DFT results

Crystal; Symmetry; Functional; Result; measured
ordered Sr0.5Ca0.5P; P-62m; the RPA on formation and cohesion (on r2SCAN's orbitals); "cohesive energy E_coh from ACFDT-RPA 3.66 eV/atom; RPA-calculated E_form -1.22 eV/atom"; -
Al2SnO5; Cmcm; the RPA on formation and cohesion (on r2SCAN's orbitals); cohesive energy E_coh from ACFDT-RPA 5.52 eV/atom; -
C6H14N4; C2/c; the RPA on formation and cohesion (on r2SCAN's orbitals); "cohesive energy E_coh from ACFDT-RPA 3.93 eV/atom; RPA-calculated E_form -0.01 eV/atom"; -
auricupride (Cu3Au); -; the RPA on formation and cohesion (on r2SCAN's orbitals); "cohesive energy E_coh from ACFDT-RPA 3.35 eV/atom; RPA-calculated E_form -0.082 eV/atom"; formation enthalpy -29 kJ/mol (320 K)
ordered BeSe0.5S0.5; P-4m2; the RPA on formation and cohesion (on r2SCAN's orbitals); "cohesive energy E_coh from ACFDT-RPA 4.04 eV/atom; RPA-calculated E_form -1.16 eV/atom"; -
L12 TiPt3; Pm-3m; the RPA on formation and cohesion (on r2SCAN's orbitals); cohesive energy E_coh from ACFDT-RPA 6.21 eV/atom; -
Hf4Os5Al; P4/mmm; the RPA on formation and cohesion (on r2SCAN's orbitals); "cohesive energy E_coh from ACFDT-RPA 7.85 eV/atom; RPA-calculated E_form -0.645 eV/atom"; -
CaPd7; Fm-3m; the RPA on formation and cohesion (on r2SCAN's orbitals); "cohesive energy E_coh from ACFDT-RPA 3.58 eV/atom; RPA-calculated E_form -0.263 eV/atom"; -
Ti4MnBi2; I4/mcm; the RPA on formation and cohesion (on r2SCAN's orbitals); cohesive energy E_coh from ACFDT-RPA 3.95 eV/atom; -
CHCl3; Pnma; the RPA on formation and cohesion (on r2SCAN's orbitals); "cohesive energy E_coh from ACFDT-RPA 2.88 eV/atom; RPA-calculated E_form -0.30 eV/atom"; -
TlCu3S2; C2/m; the RPA on formation and cohesion (on r2SCAN's orbitals); "cohesive energy E_coh from ACFDT-RPA 3.24 eV/atom; RPA-calculated E_form -0.33 eV/atom"; formation enthalpy -159 kJ/mol (298 K, EMF)
LiHC2O2; P-1; the RPA on formation and cohesion (on r2SCAN's orbitals); "cohesive energy E_coh from ACFDT-RPA 4.94 eV/atom; RPA-calculated E_form -1.13 eV/atom"; -